Calculated properties

compound & symmetry & system & functional & remark & ionization potential [eV] & observed \\
\hline
zabuyelite (CLi$_{2}$O$_{3}$) & C2/c & (001) slab, 8.4 Å film & r2SCAN meta-GGA & - & 6.44 & - \\
HgN$_{2}$Sn (11-20) surface & P3m1 & 5.3 Å film & GGA-PBEsol & - & 5.24 & - \\
SSeW & - & 2D slab & HSEsol & doubtful & 6.23 & - \\
alpha-GeSe & Pnma & 2D slab, 3 layers & PBE0@PBE & - & 5.24 & GeSe (orthorhombic (GeS-type, Pnma)): ionisation energy 5.47 eV (photoemission) \\
Si$_{2}$Sn (100) surface & Imma & 8.1 Å film, hydrogen-capped & r2SCAN meta-GGA & - & 4.62 & - \\
α-Ga$_{2}$O$_{3}$ (0001) surface & R-3c & 4.5 Å film & PBE+D3(BJ) & - & 6.18 & - \\
GaO$_{3}$Sc (001) surface & C2/m & 5.9 Å film & DFT-LDA & - & 7.00 & - \\
alpha-quartz GeO$_{2}$ (0001) surface & P3$_{1}$21 & 5.8 Å film & PBE+D3(BJ) & - & 8.12 & - \\
AlCoO$_{3}$ (11-20) surface & R-3 & 4.8 Å film & PBE+U & - & 6.17 & - \\
ordered W$_{0.5}$Mo$_{0.5}$O$_{3}$ & Pmn2$_{1}$ & 2D slab, 3 layers & r²SCAN+rVV10 & doubtful & 8.49 & - \\
ordered Si$_{0.5}$Ge$_{0.5}$ (0001) surface & P-6m2 & 6.5 Å film, hydrogen-capped & r2SCAN meta-GGA & - & 4.73 & - \\
As$_{2}$BeGe (11-20) surface & R3m & 7.6 Å film & DFT-LDA & - & 5.15 & - \\